With DFT-PBEsol, we obtain for Cu2ZnSnO4 in P-3m1 (under biaxial strain of -0.5% in the (0001) plane) a strain normal to the (0001) plane of 0.347 %. Calculations on MnP-type nickel monosilicide in Pnma (under 8 GPa) with DFT-PBEsol yield a lattice constant a of 5.051 Å, a lattice constant b of 3.312 Å, a lattice constant c of 5.426 Å, a density of 6.349 g/cm³, a mean distance to the nearest neighbour of 2.244 Å and a shortest distance from Ni to its first shell of neighbours of 2.244 Å. When NiSi (Pnma) at ambient pressure is measured, the density is 5.927 g/cm³ (X-ray). When NiSi (orthorhombic Pnma) is measured, a = 5.178, b = 3.331 Å (Pnma setting, powder XRD, on the paper's own axes). With DFT (r2SCAN), we obtain for MnTe in Fm-3m (+0.5% biaxial strain in the (111) plane) (remark: not the ground state) a magnetic moment of 2.39 μB per atom. With DFT-PBE, we obtain for HfSnSi2O8 in Immm a bulk modulus of 224 GPa. Calculations on TaVO4 in Cmmm with LDA+U (remark: not the ground state) yield a calculated band gap of 0.87 eV. Calculations on MgSi3 in P-6m2 with DFT (LDA) yield a density of states within about 0.2 eV of the Fermi level of 0.419 states/eV per atom. With DFT-PBE, we obtain for NiFe in R-3m a density of states within about 0.2 eV of the Fermi level of 0.909 states/eV per atom, a mean Fermi velocity of 3.423 10⁵ m/s, a spin polarisation near the Fermi level of -61.29 %, a largest spin moment on one atom of 2.556 μB and an energy relative to the C2/m structure of 34.56 meV/atom. When Fe0.5Ni0.5 (alloy, Fm-3m) is measured, the ordered moment is 2.6 μB (for Fe, neutron diffraction and magnetometry). With PET-OMAD-S (machine-learned potential), we obtain for WVC2 in Pmm2 a volume of 9.7 Å³ per atom. With DFT-PBEsol, we obtain for AuBeSb in P63mc a density of 9.255 g/cm³, a mean distance to the nearest neighbour of 2.457 Å, a lattice constant a of 4.336 Å, a lattice constant c of 7.221 Å and a mean distance from the Au site to its 14 nearest neighbours of 3.311 Å. Calculations on dinickel germanide in P6_3/mmc with DFT-PBEsol yield a formation energy of -0.34 eV per atom. Experiment gives Ni2Ge (Pnma) a formation enthalpy of -110.1 kJ/mol. Calculations on MgZnO2 in P-6m2 (+0.8% uniaxial strain along [0001]) with DFT-PBEsol (remark: without LO-TO splitting) yield a highest zone-center phonon of 514 cm⁻¹. With SCAN, we obtain for SnSi7 in Pm (-1.5% biaxial strain in the (001) plane) a calculated smallest direct gap of 0.452 eV. Calculations on calcium nitride chloride in P-3m1 with SevenNet-0+D3(BJ) (machine-learned potential) yield a bulk modulus of 60 GPa. With DFT-PBE, we obtain for LiAgGeO3 in Pmm2 (uniaxially strained by +1% along [001]) an energy relative to the unstrained cell of -0.041 meV/atom and a uniaxial stress, positive in tension of 0.185 GPa. With DFT-PBEsol, we obtain for Li5TiNAs2 in P4/mmm a lowest optical phonon at the zone centre (negative if imaginary) of 86.20 cm⁻¹. Calculations on SrMn2As2 in P-3m1 with LAK yield a largest spin moment on one atom of 4.014 μB. Experiment gives it an ordered moment of 3.6 μB (for Mn, give or take 0.2, at 5 K, by neutron diffraction, on a single crystal). Calculations on PbZrO2Se in P4/mmm (under 2.5 GPa) with DFT-PBEsol yield a hole mass (harmonic mean over directions) of 0.165 m_e. Calculations on VFe2Al in Fm-3m (under biaxial strain of +2% in the (110) plane) with DFT-PBE (remark: without LO-TO splitting) yield a highest zone-center phonon of 373 cm⁻¹. Calculations on Ga2ScN3 in P6_3mc (uniaxially strained by +0.8% along [11-20]) with DFT-PBE yield an energy relative to the unstrained cell of 0.547 meV/atom and a uniaxial stress, positive in tension of 1.660 GPa. With hybrid DFT (HSE06), we obtain for ordered Mg0.75Cd0.25O in P2/m (at the lattice parameters of Mg3ZnO4) a calculated band gap of 3.83 eV. Calculations on MgAgP in P-62m with DFT (LDA) yield an elastic constant C44 of 17.45 GPa. With DFT-PBEsol, we obtain for a two-dimensional (2D) nanosheet of ordered VS1.5Se0.5 (biaxial in-plane strain ε = +4%) a calculated band gap of 0.00 eV. With MS2, we obtain for rock-salt lead(II) telluride (remark: without LO-TO splitting) a highest zone-center phonon of 48 cm⁻¹. In the lab, PbTe (Fm-3m) shows a highest zone-centre phonon of 31.46 cm⁻¹ (rocksalt, 296 K, inelastic neutron scattering). Calculations on VTaSi2 in Pmm2 with MACE-MPA-0 (machine-learned potential) (remark: doubtful: it relaxed to a cell whose proportions differ from the given one's by over 8%) yield a formation energy of -0.31 eV per atom.